{"compound": "Sc3Al2As3Se3", "space_group": "Pmm2", "method": "rMS-RPBEl", "V/N [Å³/atom]": 29}
{"compound": "HfSnPt2Se8", "space_group": "C2/m, no. 12", "system": "neutral Hf antisite on the Pt site (HfPt), 24-atom cell, from the pure elements", "method": "HSE06", "remark": "doubtful: it includes the strain energy of another functional's geometry", "E_f [eV]": -2.0}
{"compound": "RbGaSbH", "space_group": "P3m1, no. 156", "system": "neutral Ga antisite on the Sb site (GaSb), 36-atom cell", "method": "r2SCAN", "average outward movement of the atoms coordinating the defect site [Å]": -0.101, "maximum atomic displacement in the host lattice [Å]": 0.134}
{"compound": "CaMg5Ag2(100)", "space_group": "Immm, no. 71", "system": "7.2 Å film", "method": "r2SCAN", "surface energy [J/m2]": 0.8}
{"compound": "Ta2NbB6", "space_group": "P-31m, no. 162", "system": "neutral Ta-site vacancy (VTa), 27-atom cell", "method": "rMS-RPBEl", "electronic DOS in a window of about ±0.4 eV centered on the Fermi energy [states/eV per atom]": 0.231}
{"compound": "Zr2Ni4InGa", "space_group": "P-3m1", "system": "(11-20) surface, 10.4 Å film", "method": "PBEsol", "surface energy [J/m2]": 1.9}
{"compound": "HgC4N2H4Br2", "space_group": "C2/m, no. 12", "lab value": "volume = 14.24 Å³/atom (100 K, diffraction)", "method": "SevenNet-0 (machine-learned potential)", "remark": "doubtful: it relaxed to a cell whose proportions differ from the given one's by over 8%", "V/N [Å³/atom]": 18}
{"compound": "CoPt2O6", "system": "(10-10)-oriented slab, about 13 Å thick (on the ordered crystal's own axes)", "method": "PBEsol", "magnetic moment per atom [μ_B/atom]": 0.3}
{"compound": "Tl2Cr2PbO8", "space_group": "R-3m, no. 166", "system": "Co-for-Cr substitution (CoCr), 1 in 4", "method": "r2SCAN", "lattice parameter a [Å]": 5.716, "length of lattice vector c [Å]": 21.59, "mean distance between the dopant and its 4 nearest neighbours [Å]": 1.652, "relative change in volume per atom [%]": -1.683}
{"compound": "Ca2Cu4AlGe3", "space_group": "C222, no. 21", "system": "Mn-for-Cu substitution (MnCu) (site 3 of 3), 1 in 12", "method": "r2SCAN", "electronic DOS in a window of about ±0.4 eV centered on the Fermi energy [states/eV per atom]": 0.382, "spin polarisation near the Fermi level [%]": -1.53, "highest spin moment of any atom [Bohr magnetons]": 3.640}
{"compound": "Ta3Ru4Cu", "space_group": "Pmmm, no. 47", "system": "neutral Ta-site vacancy (VTa) (14-fold site), 32-atom cell, from the pure elements", "method": "r2SCAN", "E_f [eV]": 3.0}
{"compound": "trititanium aluminide", "space_group": "P63/mmc, no. 194", "system": "Ni-for-Ti substitution (NiTi), 1 in 18", "method": "HSE06", "theoretical gap between the highest occupied and lowest unoccupied levels [eV]": 0.000}
{"compound": "Ag6TeO8", "space_group": "R-3, no. 148", "system": "neutral O-site vacancy (VO) (next to 1 O), 30-atom cell", "method": "r2SCAN+D3(BJ)-ATM", "electronic DOS in a window of about ±0.4 eV centered on the Fermi energy [states/eV per atom]": 0.437}
{"compound": "Cs2GeCl5Br", "space_group": "I4mm", "system": "(100) surface, 7.3 Å film", "method": "HSE06", "average nearest-neighbor distance ⟨d_NN⟩ [Å]": 2.605, "film thickness t from the outermost nuclear positions [Å]": 6.810, "shortest interatomic distance [Å]": 2.275}
{"compound": "CaRuNiGa2", "space_group": "I-4m2", "system": "(100) surface, 8.3 Å film", "method": "HSE06", "remark": "doubtful: it includes the strain energy of another functional's geometry", "surface energy [J/m2]": 1.5}
{"compound": "Ge7Si4C", "space_group": "Cm, no. 8", "system": "neutral Ge-site vacancy (VGe) (site 4 of 7), 36-atom cell", "method": "r2SCAN", "electronic DOS in a window of about ±0.4 eV centered on the Fermi energy [states/eV per atom]": 0.143}
{"compound": "lithia(100)", "space_group": "P42/mnm, no. 136", "system": "10.7 Å film", "method": "optB88-vdW", "surface energy [J/m2]": 1.1}
{"compound": "Ga3N2P", "space_group": "C2, no. 5", "method": "r2SCAN", "E_f [eV atom⁻¹]": -0.5}
{"compound": "WTi2Si2C5", "space_group": "R3m, no. 160", "system": "neutral W antisite on the Si site (WSi) (site 1 of 2), 40-atom cell, from the pure elements", "method": "PET-OMat-S (machine-learned potential)", "E_f [eV]": 1.3}
{"compound": "Sr2Cu3Al6(10-10)", "space_group": "P-62m, no. 189", "system": "13.4 Å film", "method": "HSE06", "electronic DOS in a window of about ±0.2 eV centered on the Fermi energy [states/eV per atom]": 0.265}
{"compound": "PtNi3(100)", "space_group": "I4/mmm, no. 139", "system": "3.6 Å film", "method": "SevenNet-l3i5 (machine-learned potential)", "surface energy [J/m2]": 1.7}
{"compound": "Ba3Zr2TaO9", "space_group": "P-3m1, no. 164", "system": "F-for-O substitution (FO) (next to 2 Zr), 1 in 18", "method": "PBEsol", "ΔE_sub [eV]": 0.9}
{"compound": "indium(III) arsenate", "space_group": "Cmcm, no. 63", "system": "neutral In-site vacancy (VIn), 36-atom cell, from the pure elements", "method": "rMS-RPBEl", "remark": "doubtful: it includes the strain energy of another functional's geometry", "E_f [eV]": 8.2}
{"compound": "ThPt4Ge12", "space_group": "Im-3", "method": "HSE06", "electronic DOS in a window of about ±0.4 eV centered on the Fermi energy [states/eV per atom]": 0.384}
{"compound": "In3GaN2As2", "space_group": "Amm2", "system": "neutral In vacancy (site 1 of 2), 32-atom cell", "method": "r2SCAN", "remark": "doubtful: the result may have an error that comes from the set-up or the analysis", "average outward movement of the atoms coordinating the defect site [Å]": 0.182}
{"compound": "SnSi8C", "space_group": "R3m, no. 160", "method": "PBEsol", "remark": "doubtful", "electronic DOS in a window of about ±0.2 eV centered on the Fermi energy [states/eV per atom]": 0.110}
{"compound": "MgHgZnS3(100)", "space_group": "Imm2, no. 44", "system": "7.9 Å film", "method": "PBEsol+D3(BJ)+U", "ionization potential [eV]": 5.9}
{"compound": "V7Pd", "space_group": "Im-3m, no. 229", "method": "mBEEF", "V/N [Å³/atom]": 13}
{"compound": "Ba5Zn4Ga(110)", "space_group": "P4/mmm, no. 123", "system": "8.5 Å film", "method": "r2SCAN", "surface energy [J/m2]": 0.5}
{"compound": "lanthanum(III) tungstate", "space_group": "C2/c, no. 15", "lab value": "formation enthalpy = -4540 kJ/mol, or -2.768 eV/atom", "method": "HSE06", "E_f [eV atom⁻¹]": -2.7}
{"compound": "CrIr5", "space_group": "Cmmm, no. 65", "method": "HSE06", "magnetic moment per atom [μ_B/atom]": 0.2}
{"compound": "Co2Al3", "space_group": "R-3m", "system": "(10-11) surface, 9.4 Å film", "method": "HSE12", "workfunction [eV]": 4.2}